Simulation summary

* PS3Zn (space group P-1), 2D sheet, layer number N = 1: HISS calculated VBM–CBM gap 4.81 eV; vs measured: PS3Zn (C2/m): optical gap = 3.3 eV (taking the gap as direct, at room temperature, from a Tauc plot of absorption, on a single crystal)
* MgSe4SnZn2 (space group I-42m): SCAN+rVV10 calculated VBM–CBM gap 1.01 eV
* MoN4TaW2 (space group P-6m2), (11-20) face, t_film = 4.3 Å: HSE06 calculated VBM–CBM gap 0.00 eV
* Cr6W7 (space group R-3m), (10-11) face, t_film = 12.4 Å: r2SCAN calculated VBM–CBM gap 0.00 eV
* Co8Ir2NiPt (space group C2): PBEsol+DMFT calculated VBM–CBM gap 0.00 eV
* Cr2V3W6 (space group C2/m): r2SCAN calculated VBM–CBM gap 0.00 eV
* Al3Au2Hf3Ir (space group P-62m), (10-10) face, t_film = 17.3 Å: SG4 calculated VBM–CBM gap 0.00 eV
* CRhV2 (space group P6_3/mmc), (11-20) face, t_film = 7.1 Å: SOGGA calculated VBM–CBM gap 0.00 eV
* Ga3AlN2P2 (space group R3m), (11-20) surface, 5.3 Å film: HSE06 calculated VBM–CBM gap 1.57 eV
* Cs2Cu2SSe (space group Amm2), (010) surface, 5.4 Å film: HSE12s calculated VBM–CBM gap 2.33 eV
* Co2Mo4Nb5Ti (space group I4mm): r2SCAN calculated VBM–CBM gap 0.00 eV
* Hf4Se9SnTe (space group Cm), 2D sheet, layer number N = 1: r2SCAN+D3(BJ) calculated VBM–CBM gap 0.28 eV
* Nb6PbSn (space group Pm-3): LDA calculated VBM–CBM gap 0.00 eV
* BaLiP (space group P-6m2), (11-20) face, t_film = 17.5 Å: HSE06 calculated VBM–CBM gap 1.21 eV
* Pt2Se5TeZr (space group Cm), 2D sheet, 2-layer: HSEsol calculated VBM–CBM gap 1.02 eV
* Br6CrCs2Li (space group P-3m1): HSE06 calculated VBM–CBM gap 2.86 eV